DFT results

compound  space group  system  measured  method  remark  result
intermetallic ZrTa<sub>2</sub>Rh<sub>9</sub>  P-3m1  under uniaxial strain of +1% in the [11-20] direction  -  hybrid DFT (HSE06)  -  calculated band-gap energy 0.00 eV
Al<sub>5</sub>NP<sub>4</sub>  Imm2  -  -  r2SCAN+rVV10  -  average volume per atom 18.0 A^3/atom
ordered Si<sub>0.5</sub>Ge<sub>0.125</sub>Sn<sub>0.375</sub>  Cmm2  -  -  PET-MAD-S 1.6 (machine-learned potential)  -  ΔH<sub>f</sub> 0.14 eV atom⁻¹
Au2AsPO8  C2  -  -  DFT (r2SCAN)  -  highest zone-center phonon frequency of the computed cell 1034 cm⁻¹; energy relative to the composition-weighted average of AuPO<sub>4</sub> and AuAsO<sub>4</sub> in their C2/c forms 3.717 meV/atom
intermetallic Co<sub>5</sub>Pd  P-3m1  -  -  DFT (PBEsol)  without LO-TO splitting  highest optical phonon frequency at Γ 281 cm⁻¹
tantalum tungsten nitride (Ta<sub>3</sub>W<sub>3</sub>N<sub>4</sub>)  P4mm  -  -  DFT (PBEsol)  -  bulk modulus B<sub>0</sub> 353 GPa
intermetallic Ta<sub>2</sub>NbIr  Fm-3m  -  -  rVV10  -  near-Fermi-level density of states (DOS, window half-width ≈ 0.2 eV) 0.448 states/eV per atom; Fermi-surface average of v<sub>F</sub> 3.405 10⁵ m/s
tin zinc selenide (SnZn<sub>4</sub>Se<sub>5</sub>)  Imm2  biaxial ε<sub>∥</sub> = +1%, (001) plane  -  PET-OMat-S (machine-learned potential)  -  average volume per atom 26.3 A^3/atom
TiPH  F-43m  -  -  WC  -  near-Fermi-level density of states (DOS, window half-width ≈ 0.2 eV) 0.659 states/eV per atom; Fermi-surface average of v<sub>F</sub> 2.485 10⁵ m/s
CdGaSbTe  R3m  -  -  hybrid DFT (HSE06)  -  calculated band-gap energy 0.61 eV
intermetallic PtAl<sub>7</sub>  P-1  -  -  DFT (r2SCAN)  -  electron-phonon interaction constant lambda 0.452; mean free path l<sub>e</sub> of conduction electrons at room temperature 10.43 nm
intermetallic PtPd<sub>2</sub>Au  P4/mmm  in the PtPd<sub>2</sub>Cu lattice  -  DFT (PBEsol)  -  (ρλ)_ab 5.216 10⁻¹⁶ Ω m²; ρ<sub>0λ</sub> along c 5.657 10⁻¹⁶ Ω m²
AlP  P42/mnm  +1.5% uniaxial strain along [001]  unstrained AlP (cubic, F-43m): smallest direct gap = 3.6 eV (4.2 K, at Γ point)  GW (G₀W₀@r2SCAN)  -  calculated E<sub>g</sub>^dir 2.650 eV
Ga<sub>2</sub>FeAsS<sub>3</sub>  Cm  -  -  hybrid DFT (HSE06)  not the ground state  calculated band-gap energy 1.01 eV
intermetallic LaPdIn<sub>2</sub>  Cmcm  -  a = 4.638, b = 10.743, c = 7.464 Å (diffraction, on the paper's own axes)  DFT (r2SCAN)  -  mass density 8.273 g cm⁻³; mean nearest-neighbour distance 2.873 Å; a 4.681 Å; lattice parameter b 10.80 Å; unit cell dimension c 7.545 Å; mean nearest-neighbour (NN) distance of palladium for a coordination number of 9 2.977 Å
IrPtGeSi  Pmn2<sub>1</sub>  -  -  PET-OMat-S (machine-learned potential)  -  lowest optical phonon frequency at Γ (imaginary shown as negative) 60.61 cm⁻¹
MgZrTeO<sub>6</sub>  P312  biaxially strained by +3% in the (11-20) plane, cell otherwise fixed  -  DFT (PBEsol)  without LO-TO splitting  highest optical phonon frequency at Γ 634 cm⁻¹
A-gadolinium oxide  -  biaxial ε<sub>∥</sub> = -3.6%, (10-10) plane  unstrained Gd2O3 (Ia-3): volume = 15.80 Å³/atom (293 K, diffraction)  DFT (PBEsol)  -  average volume per atom 13.5 A^3/atom
wurtzite cadmium oxide  P6<sub>3</sub>mc  -  CdO (Fm-3m): volume = 12.94 Å³/atom (diffraction)  vdW-DF3-opt2  -  average volume per atom 16.6 A^3/atom
zirconium niobium carbide (Zr<sub>2</sub>NbC)  P-6m2  -  -  optB88-vdW  -  calculated band-gap energy 0.00 eV
HfTiN<sub>2</sub>O  I4mm  biaxial ε<sub>∥</sub> = -1.6%, (110) plane  -  DFT (r2SCAN)  -  average volume per atom 15.3 A^3/atom
intermetallic Hf<sub>4</sub>CoAg  P4/mmm  -  -  r2SCAN+rVV10  -  total magnetic moment per atom 0.17 μB/atom
Ba3Ca3Bi2SbH3  R32  at 4 GPa  -  DFT-LDA  -  calculated E<sub>g</sub>^dir 0.443 eV
In4AlP5  Imm2  -  -  mBJ  -  average electron effective mass 0.15 m0
hafnium zirconium oxide (HfZr<sub>2</sub>O<sub>6</sub>)  P-31m  -  -  DFT (r2SCAN)  -  average volume per atom 12.5 A^3/atom
potassium sodium yttrium chloride (KNa<sub>2</sub>YCl<sub>6</sub>)  R3  -  -  DFT (PBEsol)  -  a 7.091 Å; unit cell dimension c 19.19 Å; mass density 2.305 g cm⁻³; mean nearest-neighbour distance 2.698 Å
intermetallic Au<sub>2</sub>Al  Cmc2<sub>1</sub>  -  -  DFT (r2SCAN)  -  average volume per atom 17.1 A^3/atom
zirconium monogermanide  Cmcm  biaxial ε<sub>∥</sub> = +3%, (001) plane  -  HSE12  -  average volume per atom 19.2 A^3/atom
cadmium strontium oxide (Cd<sub>4</sub>SrO<sub>5</sub>)  I4/m  -  -  DFT (r2SCAN)  -  static ε<sub>r</sub> 20.7
scandium titanium platinum nitride (Sc<sub>2</sub>TiPtN)  P4/mmm  -  -  PET-OMat-S (machine-learned potential)  -  elastic constant C<sub>44</sub> 71.12 GPa; ν (Hill average) 0.291; polycrystalline P-wave velocity 5.630 km/s; speed of sound (shear waves, polycrystal) 3.054 km/s; Θ<sub>D</sub> (elastic) 405.6 K
ordered Ga<sub>0.5</sub>Al<sub>0.5</sub>N  P3m1  -  -  PET-OMat-S (machine-learned potential)  -  Tr(κ<sub>L</sub>)/3 at room temperature 160.0 W m⁻¹ K⁻¹; 300 K lattice thermal conductivity (LTC) transverse to the c axis 177.7 W m⁻¹ K⁻¹; c-axis lattice thermal conductivity at room temperature 124.7 W m⁻¹ K⁻¹; κ<sub>l</sub>,avg (300 K, no isotope scattering) 170.7 W m⁻¹ K⁻¹
Na<sub>2</sub>ZnGeSe<sub>4</sub>  Pc  -  -  DFT (r2SCAN)  -  static ε<sub>r</sub> 8.6